{"compound": "ZnHgCdTe₃", "space_group": "P3m1", "method": "PBEsol", "lattice constant a [Å]": 4.499, "lattice constant c [Å]": 11.03}
{"compound": "NbZr₂C₂N", "space_group": "P3̄m1", "method": "PBEsol", "density of states within about 0.2 eV of the Fermi level [states/eV per atom]": 0.267, "shear modulus (Hill average) [GPa]": 187.5, "Young's modulus (Hill average) [GPa]": 457.0, "elastic constant C11 [GPa]": 507.7, "elastic constant C12 [GPa]": 128.9, "elastic constant C13 [GPa]": 170.4}
{"compound": "RuPdGe2", "space_group": "P21", "method": "PBEsol", "shortest distance between two atoms [Å]": 2.466}
{"compound": "luzonite-type Al₀.₂₅Ga₀.₇₅As", "method": "MACE-MPA-0 (machine-learned potential)", "highest zone-centre vibration of the computed cell [cm⁻¹]": 327.0, "energy of mixing from GaAs and AlAs in the F-43m structure [meV/atom]": -1.261}
{"compound": "ScLa₂S₃", "space_group": "Immm", "method": "SCAN", "remark": "doubtful: it includes the strain energy of another functional's geometry", "energy of mixing from LaS and ScS in the Fm-3m structure [meV/atom]": 77.22}
{"compound": "ordered Sc₀.₅Al₀.₅N", "space_group": "R3̄m", "system": "(112̄0) surface, 9.2 Å thick", "method": "LDA", "remark": "doubtful: it includes the strain energy of another functional's geometry", "surface energy [J/m2]": 2.97}
{"compound": "Pd₃W₃Si₂Ge", "space_group": "P6̄", "method": "r²SCAN", "density of states within about 0.4 eV of the Fermi level [states/eV per atom]": 0.574}
{"compound": "TiZr₂HfS₈", "space_group": "Amm2", "system": "2D sheet, 1L", "method": "HSE06", "remark": "doubtful", "electron affinity [eV]": 5.25}
{"compound": "SnMgO₂", "space_group": "Pm", "method": "r2SCAN+D3(BJ)", "lattice constant a [Å]": 6.172, "lattice constant b [Å]": 3.996, "lattice constant c [Å]": 8.325}
{"compound": "MoRu5", "space_group": "P-6m2", "system": "Co substituting for Ru (site 3 of 3), 5% Co", "method": "PW91", "density of states within about 0.4 eV of the Fermi level [states/eV per atom]": 0.928}
{"compound": "InAlGa₂O₆", "space_group": "Cm", "system": "Zn dopant on a Ga site (4-fold site), 1 of 6 replaced", "method": "r2SCAN+D3(BJ)", "net spin moment of the cell [μB]": 1, "largest spin moment on one atom [μB]": 0.241}
{"compound": "Fe3CoPdNi", "space_group": "Amm2", "system": "(010) surface, 7.3 Å film", "method": "PBEsol", "mean distance to the nearest neighbour [Å]": 2.441, "distance between the film's outermost nuclei [Å]": 5.668, "shortest distance between two atoms [Å]": 2.382}
{"compound": "RuNiGeSi", "space_group": "P21", "system": "(001) surface, 9.4 Å film", "method": "PBEsol", "work function [eV]": 4.78}
{"compound": "CSi₃", "space_group": "P3m1", "system": "Al dopant on a C site (site 1 of 2), 1 of 8 replaced", "method": "LDA", "density of states within about 0.4 eV of the Fermi level [states/eV per atom]": 0.129}
{"compound": "calcite-type cadmium(II) carbonate", "system": "Ga dopant on a Cd site, dopant: Ga, 25%", "method": "PBE", "remark": "doubtful", "net spin moment of the cell [μB]": 0.441, "largest spin moment on one atom [μB]": 0.202}
{"compound": "MoWGeSi₃", "space_group": "Amm2", "system": "(010) surface, 9.1 Å thick", "method": "PBEsol", "surface energy [J/m2]": 2.32}
{"compound": "ZnMn", "space_group": "Pm3̄m", "system": "(110) surface, 6.2 Å thick", "method": "PBEsol", "density of states within about 0.2 eV of the Fermi level [states/eV per atom]": 0.869, "largest spin moment on one atom [μB]": 3.336}
{"compound": "Ba2IrO4", "space_group": "I4/mmm", "system": "(001) surface, 19.6 Å film", "method": "LDA", "density of states within about 0.2 eV of the Fermi level [states/eV per atom]": 0.492}
{"compound": "SrGa₂ (strontium digallide)", "space_group": "P6/mmm", "system": "neutral Ga monovacancy, 24-atom supercell", "method": "PBE", "density of states within about 0.4 eV of the Fermi level [states/eV per atom]": 0.438}
{"compound": "Si₃GeN₄O₂", "space_group": "P1", "method": "HSE03", "remark": "doubtful: it includes the strain energy of another functional's geometry", "energy of mixing from Ge2N2O and Si2N2O in the Cmc21 structure [meV/atom]": 2.400}
{"compound": "KI", "space_group": "Pm-3m", "system": "(110) surface, 9.2 Å film", "method": "PBE+SOC", "remark": "doubtful: it includes the strain energy of another functional's geometry", "surface energy [J/m2]": 0.17, "experimental value": "KI (Fm-3m): surface energy 0.139 J/m² ((001) face, extrapolated to 0 K, cleavage or contact angle)"}
{"compound": "Al₂CaGe₂", "space_group": "P3̄m1", "system": "(112̄0) surface, 4.2 Å thick", "method": "PBEsol+D3(BJ)", "ionization energy [eV]": 4.41}
{"compound": "HfZr2MoC4", "space_group": "Cm", "method": "PBE", "lattice constant a [Å]": 10.79, "lattice constant b [Å]": 3.248, "lattice constant c [Å]": 5.620, "density [g/cm³]": 8.645, "mean distance to the nearest neighbour [Å]": 2.264, "β of the conventional cell [°]": 100.0}
{"compound": "GaInSeTe", "space_group": "R3m", "method": "PBE+D3(BJ)", "volume [Å³/atom]": 29.2}
{"compound": "ordered PbSe₀.₆Te₀.₄", "space_group": "C2/m", "system": "neutral antisite Pb on the Te sublattice, pure-element reservoirs, 30-atom supercell", "method": "PBEsol", "formation energy [eV]": 2.25}
{"compound": "ordered Zr₀.₅Ti₀.₅H", "space_group": "Pmmm", "system": "neutral Ti monovacancy, pure-element reservoirs, 32-atom supercell", "method": "rev-vdW-DF2", "remark": "doubtful: it includes the strain energy of another functional's geometry", "formation energy [eV]": 2.50}
{"compound": "CuPt-ordered GaAs₀.₅Sb₀.₅", "space_group": "R3m", "system": "neutral Ga interstitial, pure-element reservoirs, 28-atom supercell", "method": "PBE", "formation energy [eV]": 1.60}
{"compound": "HgSe (mercury(II) selenide)", "system": "(110)-cut slab, thickness t ≈ 9 Å", "method": "HSE06", "ionization energy [eV]": 5.77}
{"compound": "MgSn2Br6", "space_group": "P-31m", "method": "PBEsol", "mean electronic relative permittivity": 5.513, "long-wavelength refractive index (mean over directions)": 2.348}
{"compound": "antifluorite disodium selenide", "method": "LDA", "volume [Å³/atom]": 24.5, "experimental value": "volume 26.31 Å³/atom (diffraction)"}
{"compound": "Ni₂BaAs₂", "space_group": "C2/m", "method": "PBE", "volume [Å³/atom]": 20.7}
{"compound": "ordered GaSe₀.₅S₀.₅", "space_group": "P3m1", "method": "PBE+D3(BJ)", "lattice constant a [Å]": 3.692, "lattice constant c [Å]": 31.40}